| Formula | Space group | System | Method | Remark | Theoretical lowest direct band-gap energy E_dir [eV] | experiment |
|---|---|---|---|---|---|---|
| CsCl | Fm-3m | on the lattice of RbCl | HSE06@PBE | - | 6.370 | unstrained CsCl (CsCl type, Pm-3m): band gap = 8.3 eV (mostly low-temperature values) |
| Sb3InSe2Te4 | - | 2D sheet, +1.5% in-plane uniaxial strain perpendicular to the shortest lattice vector, other dimensions fixed | HSE06@PBE | - | 1.367 | - |
| InGaMgO4 | R3m | - | LAK | - | 3.122 | - |
| ordered Sn0.25Ge0.25Si0.5O2 | Pm, monoclinic | at 7.5 gigapascals | rSCAN | - | 3.043 | - |
| BaZrS3 | P63/mmc, hexagonal | lattice parameters set to BaZrSe3 values | DFT-PBEsol | doubtful: the gap is so narrow that the bands may be crossed or inverted | 0.047 | unstrained BaZrS3 (Pnma): band gap = 1.78 eV (powder, diffuse reflectance) |
| Sr3As4 | Fdd2 | - | HSE06@PBE | - | 1.395 | - |
| MgSeO4 | Cmcm | on the lattice of MnSeO4 | DFT-r2SCAN | - | 3.843 | - |
| Pb2HfTiO6 | R3m | - | DFT-PBE | - | 2.658 | - |
| zinc blende ZnSe | F-43m, cubic | - | HSE06@PBE | - | 2.339 | band gap = 2.6 eV (0 K) |
| wurtzite BN | - | uniaxial [11-20] strain of +3% | HSE06@PBE | - | 9.534 | BN (hexagonal (h-BN), P63/mmc): smallest direct gap = 6.4 eV (film, 300 K, photocurrent spectroscopy) |
| ordered In0.5Al1.5O3 | R3, rhombohedral | - | GW (G₀W₀@PBEsol) | - | 5.927 | - |
| S | P3121 | - | B3PW91 | - | 3.673 | - |
| ordered Cd0.2Zn0.8S | I-4m2, tetragonal | - | B3LYP | - | 3.125 | Cd0.2Zn0.8S (alloy, F-43m): band gap = 3.25 eV (film, 190 nm, optical absorption) |
| β-tridymite SiO2 | P63/mmc, hexagonal | (0001) in-plane biaxial strain of +2.4% | AM05 | - | 5.688 | unstrained SiO2 (P42/mnm): optical gap = 8.75 eV (single crystal, 290 K, optical absorption threshold) |
| wurtzite GaAs | - | uniaxial [0001] strain of +0.75% | DFT-PBEsol | - | 0.317 | unstrained GaAs (sphalerite, F-43m): band gap = 1.42 eV (298 K) |
| TiSiO4 | Cmmm, orthorhombic | lattice parameters set to SnSiO4 values | DFT-PBEsol | - | 0.951 | - |
| Ba2ScTaO6 | P4/mmm, tetragonal | - | HSE06+D3(BJ)-ATM | - | 2.631 | Ba2ScTaO6 (Fm-3m): band gap = 4.66 eV (powder, diffuse reflectance) |
| SrTiO3 | Amm2 | - | HSEsol | - | 3.955 | SrTiO3 (cubic perovskite, Pm-3m): smallest direct gap = 3.75 eV |
| SrCa2F6 | I4/mmm, tetragonal | (001) in-plane biaxial strain of +1% | DFT-PBE | - | 6.976 | - |
| beta-Mg2P2O7 | - | - | RPBE | - | 6.061 | - |
| ordered SrZr0.5Ti0.5O3 | Fm-3m, cubic | - | r2SCAN0 | - | 5.164 | - |
| Li2TaAsO6 | R-3 | - | DFT-r2SCAN | - | 3.558 | - |
| ordered Ba0.5Sr0.5TiO3 | P4/mmm, tetragonal | uniaxially strained by +2.4% along [100], zero transverse strain | DFT-HSE06 | - | 3.213 | Ba0.5Sr0.5TiO3 (alloy, Pm-3m): smallest direct gap = 3.96 eV (film, optical transmittance) |
| MgPbO2 | P4/nmm, tetragonal | uniaxial [001] strain of +1.6% | GW (G₀W₀@PBE) | - | 2.780 | - |